Calculated properties

Compound; Symmetry; System; Theory; Remark; Result; observed
lutetium scandium aluminum oxide Lu₂ScAlO₆; P4/mmm, #123; -; PBE; -; m_e* 0.48 mₑ; -
PtCuAl2; P4/mmm; -; PET-OMat-S (machine-learned potential); -; ΔH_f -0.59 eV/atom; -
Cr2Se3; R-3; on the lattice of Cr2S3; LDA; -; "nearest-neighbor distance averaged over all atoms 2.325 Å; mean Se-site bond distance (CN = 4) 2.364 Å"; -
zirconium copper silicide ZrCuSi₂; P4/nmm, #129; -2% biaxial strain parallel to (001); PBE; -; "density of states N(E) averaged over approximately E_F ± 0.2 eV 0.388 states/eV per atom; strain-induced change in total energy 9.281 meV/atom; average in-plane stress (σ_xx + σ_yy)/2 (tensile > 0) -4.823 GPa"; -
elemental silicon; C2/m, #12; -; GFN1-xTB (tight binding); doubtful; m_e* 0.40 mₑ; Si (phase not stated): electron mass = 0.19 m_e (smallest effective mass)
MoSSe; P3m1; +1.5% biaxial strain in the (0001) plane, other dimensions held; PBE+D3(BJ); -; m_e* 0.60 mₑ; -
SbVSe4; P-6m2; -; LDA; -; net magnetic moment μ 0.14 Bohr magnetons per atom; -
HfNb₃Si₃Ge; Pm, #6; [010] axis strained uniaxially by +0.5%; PBE; -; "density of states N(E) averaged over approximately E_F ± 0.2 eV 0.574 states/eV per atom; strain-induced change in total energy 0.207 meV/atom; axial stress under uniaxial loading (tensile positive) 0.773 GPa"; -
potassium vanadium tungsten oxide KVW₂O₈; Imma, #74; -; r2SCAN; -; largest single-site spin moment (m_max) 1.760 μB; -
yttrium scandium tantalum oxide YScTa₂O₈; C2, #5; +0.5% biaxial strain parallel to (001); MACE-MPA-0 (machine-learned potential); -; "strain-induced change in total energy 0.394 meV/atom; average in-plane stress (σ_xx + σ_yy)/2 (tensile > 0) 1.043 GPa"; -
YAl₂BSb₄; P3m1, #156; -; PET-OMAD-S (machine-learned potential); without LO-TO splitting; highest phonon wavenumber at q = 0 (without LO–TO splitting) 509 cm^-1; -
yttrium tritelluride; Cmcm, #63; applied [010]–[001] shear of +3%; PBE+D3(BJ); -; calculated band gap E_g 0.00 eV; -
ordered K₀.₅Li₀.₅TaO₃; C2, #5; +1% biaxial strain parallel to (010); PBEsol; -; m_e* 2.05 mₑ; -
barium titanium oxide Ba₃Ti₃O₈; C2/m, #12; -; PBE; -; net magnetic moment μ 0.14 Bohr magnetons per atom; -
manganese vanadium silicide MnVSi₂; P2₁, #4; [010] axis strained uniaxially by -2.4%; MACE-MPA-0 (machine-learned potential); -; "strain-induced change in total energy 5.787 meV/atom; axial stress under uniaxial loading (tensile positive) -6.255 GPa"; -
GeSb₂O₆; R3, #146; -; SevenNet-l3i5 (machine-learned potential); -; cell volume per atom 13.9 Å3/atom; -
ordered Cd₀.₆Zn₀.₄O; R3̄m, #166; [0001] axis strained uniaxially by -1%; PBE; doubtful; density of states N(E) averaged over approximately E_F ± 0.2 eV 0.020 states/eV per atom; -
silver(I) carbonate; P6₃/mmc, #194; -; PBE; -; cell volume per atom 14.3 Å3/atom; Ag2CO3 (P21/m): volume = 12.57 Å³/atom (diffraction)
cesium zinc sulfide Cs₂ZnS₂; Ibam, #72; +4.5% biaxial strain parallel to (001); PBE; -; cell volume per atom 35.6 Å3/atom; -
gallium indium arsenide Ga₅InAs₆; P3m1, #156; -; r2SCAN; -; "unit-cell parameter a 4.060 Å; c-axis lattice parameter 19.92 Å; density 5.331 g/cm³; nearest-neighbor distance averaged over all atoms 2.463 Å"; -
CuIn3As2Se2; P-4m2; +3% uniaxial strain along [110]; PBEsol; doubtful; axial stress under uniaxial loading (tensile positive) 1.397 GPa; -
ZrNb4VN6; P3m1; on the lattice of RuNb4VN6; PBEsol; -; "nearest-neighbor distance averaged over all atoms 2.145 Å; mean Zr-site bond distance (CN = 6) 2.221 Å"; -
high-temperature tetragonal lanthanum copper oxide; -; -; r2SCAN; -; density of states N(E) averaged over approximately E_F ± 0.2 eV 0.152 states/eV per atom; -
BaSrHf2O6; P4/mmm; +0.8% biaxial strain in the (110) plane; PBEsol; -; perpendicular strain ε_⊥ along the (110) normal -0.537 %; -